Crystal; Symmetry; Case; expt.; Functional; Remark; Result
Pt2Mo-type VNi₂; -; -; -; DFT-PBEsol; -; formation energy -0.26 eV per atom
delta-AuSn; P6₃/mmc; +1% isotropic strain within the (112̄0) plane; unstrained AuSn (P63/mmc): volume 22.35 Å³/atom (diffraction); DFT-PBE; -; average volume per atom 24.1 A^3/atom
tetragonal La₂O₂Te; I4/mmm; +1.5% isotropic strain within the (001) plane; -; DFT-PBE; -; theoretical bandgap energy 2.07 eV
ZnO; -; under an applied pressure of 12 GPa; ZnO (hexagonal, P63mc) at ambient pressure: linear thermal expansion coefficient 4 10⁻⁶/K (single crystal, whisker); DFT-PBEsol; doubtful; directionally averaged linear coefficient of thermal expansion (CTE) at 300 K -0.837 ×10⁻⁶ K⁻¹